How well do first-principles methods describe beta-BiF3?

Formation energy: calculated: SevenNet-0+D3(BJ) (machine-learned potential) -2.464 eV/atom; r²SCAN+D4 -2.645 eV/atom; DFT-PBE -2.454 eV/atom; DFT-r2SCAN -2.612 eV/atom; PBE+D3(BJ) -2.491 eV/atom; r²SCAN+rVV10 -2.671 eV/atom; DFT-PBEsol -2.424 eV/atom; DFT (LDA) -2.497 eV/atom | expt.: -899.6 kJ/mol, or -2.331 eV/atom (formation enthalpy, solution calorimetry)